First-principles data

1. Li$_{2}$Sr$_{3}$Al$_{2}$ON$_{4}$ (P2$_{1}$/c), site: Sr1: a calculation of Ce³⁺'s light (r2SCAN+U ΔSCF and a learned potential's force constants) Ce³⁺ emission bandwidth at room temperature (each of the two bands) 235 meV
2. Sr$_{3}$Lu(BO$_{3}$)$_{3}$ (R$\bar{3}$), site: Lu2: a calculation of Ce³⁺'s light (r2SCAN+U ΔSCF and a learned potential's force constants) Ce³⁺ emission bandwidth at room temperature (each of the two bands) 261 meV
3. BaSrLaAlO5 (Ima2): a calculation of Ce³⁺'s light (PBEsol ΔSCF and a learned potential's force constants) Ce³⁺ emission bandwidth at room temperature (each of the two bands) 236 meV
4. C2AS (Ca$_{2}$Al$_{2}$SiO$_{7}$) (P2$_{1}$): a calculation of Ce³⁺'s light (r2SCAN+U ΔSCF and a learned potential's force constants) Ce³⁺ emission bandwidth at room temperature (each of the two bands) 253 meV
5. LaLuB$_{2}$O$_{6}$ (P2$_{1}$/c): a calculation of Ce³⁺'s light (r2SCAN+U ΔSCF and a learned potential's force constants) Ce³⁺ emission bandwidth at room temperature (each of the two bands) 269 meV
6. orthorhombic lanthanum lutetium oxide: a calculation of Ce³⁺'s light (r2SCAN+U ΔSCF and a learned potential's force constants) Ce³⁺ emission bandwidth at room temperature (each of the two bands) 305 meV
7. BaGd$_{4}$Si$_{3}$O$_{13}$ (P6$_{3}$), site: Gd2: a calculation of Ce³⁺'s light (PBEsol ΔSCF and a learned potential's force constants) Ce³⁺ emission bandwidth at room temperature (each of the two bands) 269 meV
8. La3Si6N11 (P4bm), site: La1: a calculation of Ce³⁺'s light (r2SCAN+U ΔSCF and a learned potential's force constants) Ce³⁺ emission bandwidth at room temperature (each of the two bands) 268 meV